Simulation summary

* Cs2NaScCl6 double perovskite (space group Fm-3m), +2% biaxial strain in the (001) plane: mBEEF volume 30.7 Å³ per atom
* NiPtO4 (space group P-3m1), -1% uniaxial strain along [0001]: r²SCAN+rVV10 volume 10.5 Å³ per atom
* In<sub>3</sub>Al<sub>2</sub>PSb<sub>4</sub> (space group #5), (001) in-plane biaxial strain of +1.5%: WC (remark: doubtful: the gap is so narrow that the bands may be inverted) hole mass (harmonic mean over directions) 0.056 m_e
* Hg<sub>2</sub>Be<sub>3</sub>SSe<sub>4</sub> (space group #160): DFT-PBEsol volume 20.7 Å³ per atom
* Mo<sub>2</sub>ReSSe<sub>5</sub> (space group #8), pressurized to 2 GPa: rev-vdW-DF2 volume 19.0 Å³ per atom
* W<sub>3</sub>VO<sub>8</sub> (space group #6), in the Ti<sub>3</sub>VO<sub>8</sub> lattice: PBEsol+DMFT largest lasting moment of a d shell in the paramagnet 2.407 μB, largest instantaneous moment of a d shell 2.674 μB
* Be<sub>2</sub>Mg<sub>3</sub>Se<sub>2</sub>Te<sub>3</sub> (space group #160): DFT-HSE06 electron effective mass 0.24 electron masses
* LaNiRuSi<sub>2</sub> (space group #129): DFT-PBEsol volume 16.4 Å³ per atom
* Au<sub>2</sub>SnBi (space group #156): DFT-PBEsol density of states within about 0.4 eV of the Fermi level 0.398 states/eV per atom
* AgCu<sub>2</sub>Sn<sub>5</sub> (space group #8): SOGGA density of states within about 0.2 eV of the Fermi level 0.403 states/eV per atom
* MgTaCo<sub>4</sub>Ga<sub>2</sub> (space group #123): OFR2 magnetic moment 0.17 μB per atom
* CuNb (space group Pm-3m): DFT-PBEsol volume 14.7 Å³ per atom
* Pd5ZnBi (space group P4/mmm): DFT-r2SCAN density of states within about 0.2 eV of the Fermi level 0.509 states/eV per atom
* Al<sub>6</sub>GaP<sub>4</sub>As<sub>3</sub> (space group #160), (0001) in-plane biaxial strain of -0.8%: DFT-PBEsol hole mass (harmonic mean over directions) 0.287 m_e, energy relative to the unstrained cell 1.570 meV/atom, mean in-plane stress, positive in tension -1.441 GPa
* Hf2Nb2WC5 (space group R3m), +0.8% biaxial strain in the (0001) plane: DFT-HSE06 density of states within about 0.2 eV of the Fermi level 0.198 states/eV per atom, energy relative to the unstrained cell 2.883 meV/atom, mean in-plane stress, positive in tension 5.061 GPa
* SrHfGe<sub>2</sub>O<sub>6</sub> (space group #216): DFT-r2SCAN (remark: doubtful) hole mass (harmonic mean over directions) 1.342 m_e
* Y<sub>3</sub>Pd<sub>4</sub>As<sub>4</sub> (space group #71): HISS calculated band gap 0.00 eV
* Ta4NbMo5 (space group P4/mmm), +0.75% shear strain between [100] and [001]: DFT-r2SCAN calculated band gap 0.00 eV
* Ca<sub>2</sub>BiTaO<sub>6</sub> (space group #12): DFT-r2SCAN hole mass (harmonic mean over directions) 0.574 m_e, energy relative to the Amm2 structure -125.6 meV/atom
* Mn3Se4 (space group P63/m): DFT (LDA) density of states within about 0.4 eV of the Fermi level 0.763 states/eV per atom, spin polarisation near the Fermi level -11.87 %, largest spin moment on one atom 2.613 μB
* ZrCoSi (space group #62), (100) in-plane biaxial strain of +3%: DFT (LDA) density of states within about 0.4 eV of the Fermi level 0.760 states/eV per atom
* Ag2AuSb4 (space group C2/m), -0.5% biaxial strain in the (001) plane: DFT-HSE06 density of states within about 0.2 eV of the Fermi level 0.440 states/eV per atom
* C<sub>5</sub>H<sub>13</sub>Cl<sub>3</sub>N<sub>2</sub>Zn (space group #4), pressurized to 8 GPa: HSE06+D3 lattice constant a 6.095 Å, lattice constant b 7.421 Å, lattice constant c 9.198 Å, density 2.247 g/cm³, mean distance to the nearest neighbour 1.231 Å, shortest distance from N to its first shell of neighbours 1.019 Å; vs lab value: C5H13Cl3N2Zn (P21): a = 7.038, b = 8.117, c = 9.754 Å (293 K, X-ray diffraction, on the paper's own axes)
* Nb3In (space group P4/mmm): HISS volume 18.6 Å³ per atom; vs lab value: Nb3In (Pm-3n): volume 18.64 Å³/atom (diffraction)
* Ga<sub>3</sub>AlSe<sub>2</sub>S<sub>2</sub> (space group #156), +1.2% [1-100] uniaxial strain: rev-vdW-DF2 volume 23.5 Å³ per atom
* AgAu<sub>3</sub>Al<sub>4</sub>O<sub>8</sub> (space group #44): DFT-HSE06 calculated smallest direct gap 1.801 eV
* CoSb2-type IrN<sub>2</sub>, (100) in-plane biaxial strain of -2.25%: PET-MAD-S 1.6 (machine-learned potential) energy relative to the unstrained cell 24.39 meV/atom, mean in-plane stress, positive in tension -19.56 GPa
* H8Mn3P2O12 (space group P21/c): CHGNet 0.3.0 (machine-learned potential) (remark: not the ground state) lowest optical phonon at the zone centre (negative if imaginary) 56.73 cm⁻¹
* CI<sub>3</sub>F (space group #62), pressurized to 1.5 GPa: r²SCAN+rVV10 (remark: doubtful) hole mass (harmonic mean over directions) 0.939 m_e
* CrPS<sub>2</sub> (space group #12): r²SCAN+rVV10 (remark: doubtful: it includes the strain energy of another functional's geometry) formation energy -0.37 eV per atom
* Pt<sub>6</sub>CdAl (space group #123), in the Pt<sub>6</sub>InAl lattice: DFT-r2SCAN elastic constant C33 287.1 GPa, elastic constant C44 91.73 GPa, Poisson's ratio (Hill average) 0.360, longitudinal speed of sound in a polycrystal 4.229 km/s, transverse speed of sound in a polycrystal 1.977 km/s, elastic Debye temperature 265.8 K
* Mg<sub>2</sub>ZnO<sub>3</sub> (space group #11): DFT (LDA) electron effective mass 0.32 electron masses